Simulation summary

DFT-r2SCAN gives hexagonal NbCo5 (space group P-62m, #189) (same cell size and shape as MnCo5) (remark: doubtful; without LO-TO splitting) a maximum zone-center phonon frequency (no LO-TO splitting) of 275 1/cm. DFT-PBEsol predicts that tetragonal Ca2La4Ge2ON (space group I4/mmm, #139) has a formation energy from the elements of -1.2 eV atom⁻¹. HISS gives rhombohedral Cd4Zn3S5Te2 (space group R3m, #160) (pressure: 1.5 GPa) a theoretical electronic band gap of 0.8 eV. DFT-HSE06 gives orthorhombic PdMn3B2 (space group Fmm2, #42) a magnetic moment per atom of 1.9 μB/atom. DFT-HSE06 gives zinc-blende Sn0.5Ge0.5 (-2.25% equibiaxial strain in (110), other strain components zero) (remark: doubtful) a theoretical electronic band gap of 0.3 eV. SG4 predicts that tetragonal La3RhZn2 (space group P4/mmm, #123) has a density of electronic states g(E) within roughly 0.4 eV on either side of the Fermi level of 0.883 states/eV per atom. PET-OMat-S (machine-learned potential) predicts that Mn3Zn2Al (space group Cmmm) has a bulk modulus of 100 GPa. PET-OMat-S (machine-learned potential) predicts that monoclinic CdGeAsSb (space group Cc, #9) ((100)-plane biaxial strain: +2%) has a mean atomic volume of 30 A^3/atom. r2SCAN+rVV10 predicts that triclinic ordered AuTlI1.5Br2.5 (space group P1, #1) ((001)-plane biaxial strain: -1.5%) (remark: without LO-TO splitting) has a maximum zone-center phonon frequency (no LO-TO splitting) of 240 1/cm. DFT-PBEsol gives Li3BiSe3S (space group Cm) a lowest zone-centre optic mode frequency (negative when imaginary) of 35.00 1/cm. DFT (LDA) predicts that tetragonal ordered Ca0.25Sr0.75S (space group P4/mmm, #123) has a static ε_r of 12. optB88-vdW+U predicts that hexagonal VTe2 (space group P-6m2, #187) ((0001)-plane biaxial strain: +2%) has a largest single-site spin moment (m_max) of 2.036 μ_B. r2SCAN+rVV10+SOC predicts that trigonal Ga2AlBP4 (space group P3m1, #156) ((10-10)-plane biaxial strain: +1.5%) has a mean atomic volume of 18 A^3/atom. MN15 gives KSeO2F (space group P21/m) (+0.8% uniaxial strain along [100]) a theoretical electronic band gap of 7.2 eV. TPSS predicts that Li5TlO4 (space group P2/m) has a mean atomic volume of 10 A^3/atom. In experiments on Li5TlO4 (P42/nmc), the volume is 10.34 Å³/atom (diffraction). DFT (LDA) predicts that In2SnPb (space group I-4m2) (+2% uniaxial strain along [010]) (remark: without LO-TO splitting) has a maximum zone-center phonon frequency (no LO-TO splitting) of 103 1/cm. DFT-PBEsol gives trigonal YCuSSe (space group P3m1, #156) (remark: without LO-TO splitting) a maximum zone-center phonon frequency (no LO-TO splitting) of 323 1/cm. PET-MAD-S 1.6 (machine-learned potential) predicts that orthorhombic GeV3C3Sn (space group Amm2, #38) has a formation energy from the elements of 0.3 eV atom⁻¹. DFT-r2SCAN predicts that hexagonal YSi2 (space group P6/mmm, #191) (shear strain of +1.2% between the [0001] and [1-100] directions) has a nearest-neighbor distance averaged over all atoms of 2.593 angstrom, a min. Y–1NN distance of 3.067 angstrom and a first-shell Y bond distance (max.) of 3.103 angstrom. DFT-r2SCAN predicts that triclinic In6AsP3Sb2 (space group P1, #1) has a D_calc of 5.235 g/cc, a nearest-neighbor distance averaged over all atoms of 2.611 angstrom, a unit-cell parameter a of 7.532 angstrom, a lattice constant b of 7.533 angstrom, a c-axis lattice parameter of 7.534 angstrom and an avg. NN distance at the In site (4 neighbors) of 2.667 angstrom. DFT (LDA) gives hexagonal LuHAt2 (space group P6_3/mmc, #194) a theoretical E_g^dir of 2.627 eV. DFT-r2SCAN gives Ca2Pt3Zn (space group R-3m) a phonon contribution to the basal-plane electrical resistivity at 300 K of 18.27 uOhm cm, a phonon-limited resistivity along the c axis at 300 K of 10.54 uOhm cm, an electron-phonon coupling constant λ of 0.193 and an electron mean free path at 300 K of 14.44 nm. DFT-PBEsol gives NaNbS3 (space group Amm2) (remark: without LO-TO splitting) a maximum zone-center phonon frequency (no LO-TO splitting) of 419 1/cm. PET-MAD-S 1.6 (machine-learned potential) predicts that rhombohedral ordered In0.25Ga0.5Al0.25As (space group R3m, #160) (remark: without LO-TO splitting) has a maximum zone-center phonon frequency (no LO-TO splitting) of 370 1/cm. DFT-PBEsol predicts that PbGe2SSe2 (space group P-3m1) has a bulk modulus of 62 GPa. r2SCAN+D4 predicts that Na6OSe2 (space group P-3m1) has a static ε_r of 13. DFT-r2SCAN predicts that trigonal Ba3Fe2PbO9 (space group P-3m1, #164) (remark: not the ground state) has a lowest zone-centre optic mode frequency (negative when imaginary) of -190.9 1/cm. PBEsol+DMFT predicts that L12 Mn3Ge (+2.4% axial strain in the [001] direction) has a maximum PM-phase persistent d-shell moment of 2.925 μ_B and a largest instantaneous d-shell magnetic moment of 3.258 μ_B. DFT-HSE06 predicts that orthorhombic ordered Zn0.25Hg0.75S (space group Amm2, #38) has a theoretical electronic band gap of 0.9 eV. SevenNet-l3i5 (machine-learned potential) gives tetragonal ordered ZnS0.8Te0.2 (space group I-4, #82) a formation energy from the elements of -0.7 eV atom⁻¹. r2SCAN+SOC predicts that rhombohedral BaPtZn2 (space group R-3m, #166) has a mean atomic volume of 24 A^3/atom. DFT-r2SCAN gives monoclinic PbSb2O6 (space group C2/m, #12) a bulk modulus of 93 GPa.